Calculated properties

When Y3Al5O12 (Ia-3d) is measured, the highest zone-centre phonon is 857 cm⁻¹ (garnet, powder, 300 K, Raman spectroscopy). At the BEEF-vdW level, YAG (Y₃Al₅O₁₂) (remark: without LO-TO splitting) shows a highest-frequency Γ mode without LO–TO splitting of 835 1/cm.
In the lab, CaWO4 (I41/a) shows a highest zone-centre phonon of 912 cm⁻¹ (scheelite, quoted from earlier observation). At the rVV10 level, scheelite CaWO₄ (remark: without LO-TO splitting) shows a highest-frequency Γ mode without LO–TO splitting of 879 1/cm.
In experiments on KCl (Fm-3m), the highest zone-centre phonon is 145.4 cm⁻¹. According to r2SCAN+rVV10, rock salt KCl (remark: without LO-TO splitting) has a highest-frequency Γ mode without LO–TO splitting of 155 1/cm.
According to HSE06+D3, Mg3Al2Si3O12 (Ia-3d) (remark: without LO-TO splitting) has a highest-frequency Γ mode without LO–TO splitting of 1095 1/cm.
When SrMoO4 (I41/a) is measured, the highest zone-centre phonon is 887 cm⁻¹ (powder, Raman). According to PBE, scheelite-type SrMoO₄ (remark: without LO-TO splitting) has a highest-frequency Γ mode without LO–TO splitting of 872 1/cm.
When RbCoF3 (Pm-3m) is measured, the highest zone-centre phonon is 372.6 cm⁻¹ (infrared reflectivity fit). According to r2SCAN+D4, perovskite RbCoF₃ (remark: without LO-TO splitting) has a highest-frequency Γ mode without LO–TO splitting of 391 1/cm.
Experimentally, ZnGa2O4 (Fd-3m) has a highest zone-centre phonon of 706 cm⁻¹ (powder, Raman). According to r2SCAN, harmonic, spinel ZnGa₂O₄ (No. 227) (remark: without LO-TO splitting) has a highest-frequency Γ mode without LO–TO splitting of 709 1/cm.
Experimentally, SrF2 (Fm-3m) has a highest zone-centre phonon of 383 cm⁻¹ (fluorite, 300 K). At the revPBE level, fluorite-type SrF₂ (remark: without LO-TO splitting) shows a highest-frequency Γ mode without LO–TO splitting of 258 1/cm.
Experimentally, CsBr (Pm-3m) has a highest zone-centre phonon of 76.39 cm⁻¹ (measured phonon dispersion). According to r2SCANh, CsCl-type CsBr (Pm-3m) (remark: without LO-TO splitting) has a highest-frequency Γ mode without LO–TO splitting of 69 1/cm.
Measurements on CuS (hexagonal covellite, P63/mmc) find a highest zone-centre phonon of 471 cm⁻¹ (film, Raman spectroscopy). According to revTPSS, covellite CuS (remark: without LO-TO splitting) has a highest-frequency Γ mode without LO–TO splitting of 435 1/cm.
Experimentally, Ba2MgWO6 (Fm-3m) has a highest zone-centre phonon of 812 cm⁻¹ (powder, Raman). According to RPBE, cubic double perovskite Ba₂MgWO₆ (remark: without LO-TO splitting) has a highest-frequency Γ mode without LO–TO splitting of 760 1/cm.
Measurements on NaF (Fm-3m) find a highest zone-centre phonon of 250.5 cm⁻¹. According to PET-OMAD, harmonic, on a structure that the potential relaxed and DFT didn't, rock salt NaF (remark: without LO-TO splitting) has a highest-frequency Γ mode without LO–TO splitting of 237 1/cm.